Task: estimate the DFT (PBEsol) result for Cd4HgO5 (space group #12).
Answer: mean atomic volume 13.3 A^3/atom

Task: estimate the PET-MAD-S 1.6 (machine-learned potential) result for PdInF6 (space group #2).
Answer: mean atomic volume 13.5 A^3/atom

Task: estimate the GFN1-xTB (tight binding) result for TiPt8 (space group #139) (-3% uniaxial strain along [110]).
Answer: mean atomic volume 16.8 A^3/atom
Experiment gives unstrained TiPt8 (I4/mmm) a volume of 14.96 Å³/atom (diffraction).

Task: estimate the PET-OMAD-S (machine-learned potential) result for BiTeS (space group #12).
Answer: mean atomic volume 29.7 A^3/atom

Task: estimate the DFT (PBEsol) result for Co3NiAl2 (space group #8) (+1.6% biaxial strain in the (100) plane).
Answer: mean atomic volume 11.3 A^3/atom

Task: estimate the rev-vdW-DF2 result for H2Mg2O3 (space group P-3m1).
Answer: mean atomic volume 8.6 A^3/atom

Q: What does hybrid DFT (HSE06) give for Sr3SnSe (space group #221)?
A: The mean atomic volume is 38.9 A^3/atom.

Task: estimate the DFT (r2SCAN) result for KAuCdTe2 (space group #13).
Answer: mean atomic volume 35.0 A^3/atom

Q: What does rVV10 give for Fe7Ni2 (space group #164) (+3.6% biaxial strain in the (0001) plane)?
A: The mean atomic volume is 12.4 A^3/atom.

Q: What does rev-vdW-DF2 give for 1T-SnSe2 (space group #164) (+0.75% biaxial strain in the (10-10) plane)?
A: The mean atomic volume is 26.6 A^3/atom.
Experiment gives unstrained SnSe2 (P-3m1) a volume of 25.64 Å³/atom (diffraction).

Task: estimate the optB88-vdW result for BaCu2O2 (space group I41/amd).
Answer: mean atomic volume 16.6 A^3/atom
As measured, BaCu2O2 (I41/amd) has a volume of 16.48 Å³/atom (diffraction).

Task: estimate the DFT (r2SCAN) result for tetragonal CaTiO3 (space group I4/mcm) (+0.8% uniaxial strain along [100]).
Answer: mean atomic volume 11.3 A^3/atom
Experimentally, unstrained CaTiO3 (I4/mcm) has a volume of 11.76 Å³/atom (298 K, diffraction).

Task: estimate the LAK result for LaYAl2O6 (space group #44) (at 6 GPa).
Answer: mean atomic volume 10.5 A^3/atom

Q: What does DFT (PBEsol) give for Ge2Si7C (space group Imm2)?
A: The mean atomic volume is 18.4 A^3/atom.

Q: What does DFT (PBEsol) give for BeZrIrAl (space group #215)?
A: The mean atomic volume is 14.8 A^3/atom.

Task: estimate the DFT-LDA result for Ti4W5 (space group #139).
Answer: mean atomic volume 15.4 A^3/atom

Task: estimate the DFT (PBEsol) result for Pd4In3Sn2Sb (space group P3m1).
Answer: mean atomic volume 20.9 A^3/atom

Task: estimate the DFT (PBEsol) result for MoCo4Al5 (space group P4/mmm) (+2.4% biaxial strain in the (001) plane).
Answer: mean atomic volume 12.3 A^3/atom

Task: estimate the vdW-DF result for ZnTiBr6 (space group #225).
Answer: mean atomic volume 36.5 A^3/atom

Task: estimate the rSCAN result for RbMgP (space group #129).
Answer: mean atomic volume 26.7 A^3/atom

Q: What does DFT (PBEsol) give for Mn4Fe8NiPt (space group #5) (remark: doubtful)?
A: The mean atomic volume is 10.8 A^3/atom.

Task: estimate the DFT (PBEsol) result for Sn3CuAg2 (space group #167).
Answer: mean atomic volume 21.1 A^3/atom

Task: estimate the MACE-MPA-0 (machine-learned potential) result for SnHgZn2Te2Se2 (space group P1).
Answer: mean atomic volume 30.8 A^3/atom

Task: estimate the DFT (PBEsol) result for TaVCo3Cu (space group #160).
Answer: mean atomic volume 11.9 A^3/atom

Q: What does DFT (PBEsol) give for Ti3V2C3N2 (space group #139)?
A: The mean atomic volume is 9.2 A^3/atom.

Q: What does DFT (PBEsol) give for Er2CuO4 (space group #139)?
A: The mean atomic volume is 11.9 A^3/atom.

Q: What does hybrid DFT (HSE06) give for LaAgAuGa2 (space group #129)?
A: The mean atomic volume is 21.2 A^3/atom.

Q: What does DFT (PBEsol) give for Ba2IrO6 (space group #225)?
A: The mean atomic volume is 14.6 A^3/atom.

Task: estimate the DFT (PBEsol) result for stannite Cu2ZnSiTe4 (-1.5% biaxial strain in the (110) plane).
Answer: mean atomic volume 25.5 A^3/atom

Task: estimate the DFT (PBEsol) result for Hf2VMoN2 (space group #38).
Answer: mean atomic volume 13.1 A^3/atom

Q: What does hybrid DFT (HSE06) give for B2 TiRu (space group Pm-3m) (-1% uniaxial strain along [111])?
A: The mean atomic volume is 14.1 A^3/atom.
Measurements on unstrained TiRu (Pm-3m) find a volume of 14.42 Å³/atom (diffraction).

Q: What does PET-OMAD-S (machine-learned potential) give for Ga8In4AsPSb10 (space group #8)?
A: The mean atomic volume is 29.3 A^3/atom.